Computed values

hexagonal YMnO3 [P63cm] | RPBE | calculated Eg^dir: 0.60 eV [expt.: optical gap = 1.35 eV (powder, absorption edge)]
GaCl3 [C2/m] | vdW-DF3-opt2 | calculated Eg^dir: 3.81 eV
alpha-Bi2O2(SeO3) [Aem2] | r2SCAN0 | calculated Eg^dir: 5.35 eV
diamond-cubic Ge, at the r²SCAN equilibrium geometry | LC-ωPBE | calculated Eg^dir: 4.89 eV